Calculated properties

With GFN1-xTB (tight binding), we obtain for hexagonal W₂TiS₆ in P6̄m2, no. 187 (remark: doubtful: it relaxed to a cell whose proportions differ from the given one's by over 8%) a mean atomic volume of 17.3 Å³ per atom.
Calculations on monoclinic Mg₂MnIBr₅ in Cm, no. 8 (magnetic moments reversed on every other (001) plane) with HSE06 yield a largest local magnetic moment (spin contribution) of 4.555 μB.
With PBEsol, we obtain for L10 NiFe a net spin moment of 1.58 Bohr magnetons per atom. Experimentally, NiFe (alloy, Fm-3m) has a saturation moment per atom of 1.64 μB (magnetic induction).
Calculations on MgHg2ZnTe4 in Pmm2 (-3% uniaxial strain along [001]) with PET-OMat-S (machine-learned potential) yield a mean atomic volume of 34.1 Å³ per atom.
Calculations on monoclinic KH₂PO₃S in Cm, no. 8 with GW (G0W0@PBE) yield a theoretical Eg^dir of 7.449 eV.
Calculations on hexagonal ordered Si₀.₅Ge₀.₅ in P6̄m2, no. 187 with HSE06 yield a lattice constant a of 3.914 angstrom, a unit-cell edge length c of 12.84 angstrom, a crystallographic density Dx of 3.926 g/cc, a mean nearest-neighbor separation of 2.389 angstrom, a minimum first-shell distance around Ge of 2.396 angstrom and a distance from Ge to its farthest first-shell neighbor of 2.475 angstrom.
Calculations on YFeIn5 in P4/mmm with PBEsol yield an E_form of -0.25 eV per atom.
Calculations on Rh4NiMn5 in P3m1 with r2SCAN yield an E_form of -0.04 eV per atom.
Calculations on trigonal Sn₃SeTe₂ in P3̄m1, no. 164 with vdW-DF-C09 yield an E_form of -0.40 eV per atom.
With r2SCAN, we obtain for HgIn4As4Se in R3m (+0.75% shear strain between [0001] and [1-100]) a mean nearest-neighbor separation of 2.623 angstrom, a minimum first-shell distance around As of 2.572 angstrom and a distance from As to its farthest first-shell neighbor of 2.657 angstrom.
With PBEsol, we obtain for MgZnSn in P63/mmc a C33 of 81.35 GPa, a C44 of 6.72 GPa and a Voigt-Reuss-Hill Poisson ratio ν_VRH of 0.453.
With PBEsol, we obtain for body-centered cubic tin (at 4.5 GPa) a density of states within about 0.2 eV of the Fermi energy of 0.533 states/eV per atom and a mean Fermi velocity ⟨vF⟩ of 15.83 10⁵ m/s.
With HSE06, we obtain for hexagonal Hf₃Co₂Li₃ in P6̄2m, no. 189 (same cell size and shape as Hf₃Co₂Cu₃) a theoretical band gap Eg of 0.00 eV.
Calculations on rhombohedral Ag₄Pb in R3̄m, no. 166 with WC yield a density of states within about 0.2 eV of the Fermi energy of 0.281 states/eV per atom.
With vdW-DF2, we obtain for monoclinic SrClI in C2/m, no. 12 (same cell size and shape as CaClI) a CBM effective mass of 0.68 m₀.
Calculations on La5Cd2Sn in I4/mcm (-1.2% biaxial strain in the (001) plane) with r2SCAN+D3(BJ)-ATM+SOC yield a density of states within about 0.4 eV of the Fermi energy of 1.195 states/eV per atom.